Computed values

formula & symmetry & case & method & remark & result & experimental value \\
\hline
rhombohedral TlErS$_{2}$ & No. 166 & - & r²SCAN & - & magnetic moment 0.75 μB per atom & - \\
monoclinic C$_{26}$H$_{10}$F$_{4}$S$_{4}$ & No. 14 & pressurized to 0.5 GPa & rVV10 & - & calculated lowest direct band-gap energy E$_{dir}$ 1.965 eV & - \\
cubic GaBa$_{3}$O & No. 221 & - & r²SCAN & - & formation enthalpy -1.31 eV/atom & - \\
L21 Co$_{2}$TiGe & - & - & r²SCAN & - & unit-cell edge length a 5.803 Å; crystal density 8.101 g/cm³; ⟨d$_{NN}$⟩ 2.513 Å & a = 5.82 Å (298 K) \\
tetragonal Mn$_{3}$CuSr$_{2}$P$_{4}$ & No. 115 & - & HSE & - & magnetic moment 1.37 μB per atom & - \\
trigonal PtAgB & No. 164 & -3% uniaxial deformation along [11$\bar{2}$0], cell otherwise fixed & GGA-PBEsol & - & energy relative to the unstrained structure 7.361 meV/atom; axial stress under uniaxial loading (tensile positive) -6.398 GPa & - \\
Ti4TaC5 & I4/m & at 10 GPa & HSE & - & DOS within ~0.2 eV of E$_{F}$ 0.150 states/eV per atom & - \\
Mg3Al2P4 & C2/c & at 1.5 GPa & r²SCAN & - & strong-absorption onset (α = 10 μm⁻¹) 3.133 eV; reflectance (589 nm) 28.04 %; RI at 589 nm 3.251; k at 589 nm 0.002; RI at 193 nm 1.669; k at 193 nm 2.885 & - \\
monoclinic CuAg$_{2}$FrS$_{2}$ & No. 12 & - & GAM & - & electron effective mass 0.52 mₑ & - \\
trigonal PtIrBaSe$_{6}$ & No. 149 & - & HSE & - & calculated E$_{g}$ 0.00 eV & - \\
tetragonal Al$_{7}$PSb$_{6}$ & No. 119 & - & GGA-PBEsol & doubtful & mean electronic dielectric constant ε$_{∞}$ 11.60; mean long-wavelength refractive index 3.406 & - \\
trigonal ScGe$_{2}$SbTe$_{5}$ & No. 156 & - & r²SCAN+rVV10 & - & formation enthalpy -0.44 eV/atom & - \\
orthorhombic strontium chromate (SrCrO$_{4}$) & No. 62 & - & PET-OMAD-S (machine-learned potential) & - & atomic volume 13.7 Å³/atom & SrCrO4 (P21/c): volume 14.26 Å³/atom (diffraction) \\
triclinic SiGe$_{3}$N$_{4}$O$_{2}$ & No. 1 & biaxial ε$_{∥}$ = +1.5%, (001) plane & HSE & - & calculated E$_{g}$ 4.83 eV & - \\
LiLuCl4 & I41/a & +2.4% biaxial strain in the (100) plane, other dimensions held & r²SCAN & - & ⟨d$_{NN}$⟩ 2.448 Å; d$_{min}$(Li–first shell) 2.403 Å; longest Li bond length in the first coordination shell 2.408 Å & - \\
trigonal HfCdF$_{6}$ & No. 143 & - & HSE & - & calculated E$_{g}$ 5.89 eV & - \\
orthorhombic InCu$_{3}$SrSe$_{4}$ & No. 40 & - & r²SCAN & - & atomic volume 23.1 Å³/atom & - \\
Zr3SSe3Te2 & Cm & - & rev-vdW-DF2 & - & DOS within ~0.2 eV of E$_{F}$ 0.167 states/eV per atom & - \\
hexagonal niobium monotelluride (NbTe) & No. 194 & biaxial ε$_{∥}$ = -1%, (11$\bar{2}$0) plane & GGA-PBEsol & - & atomic volume 22.5 Å³/atom & - \\
tetragonal CuK$_{5}$O$_{2}$Te & No. 123 & - & HSE & - & calculated E$_{g}$ 2.57 eV & - \\
monoclinic CdMg$_{2}$Br$_{6}$ & No. 12 & - & HSE06+D3 & - & electron effective mass 0.37 mₑ & - \\
hexagonal GaCdSc & No. 187 & fixed ScAgGa cell & r²SCAN & - & ⟨d$_{NN}$⟩ 2.736 Å; average Cd-site bond length (3 nearest neighbors) 2.586 Å & - \\
bcc metallic lead & - & uniaxial strain ε = +0.5% along [001] & r²SCAN & - & crystal density 11.11 g/cm³; ⟨d$_{NN}$⟩ 3.426 Å; d$_{min}$(Pb–first shell) 3.426 Å; longest Pb bond length in the first coordination shell 3.426 Å; mean ε$_{trans}$ -0.328 % & unstrained Pb (phase not stated): density 11.35 g/cm³ (293 K, compressed) \\
rhombohedral CuCoLa$_{2}$O$_{6}$ & No. 148 & - & HSE & - & largest atomic spin magnetic moment 0.942 μ_B & - \\